Computed values

[hybrid DFT (HSE06)] Ga2AlN3 (space group I-4m2), -1.5% biaxial strain in the (110) plane: theoretical minimum direct band gap = 3.820 eV [experiment: Ga2AlN3 (alloy, P63mc): band gap 4.09 eV (film, photoluminescence peak)]
[r2SCAN0] SnZnSe2 (space group R3m): theoretical minimum direct band gap = 1.710 eV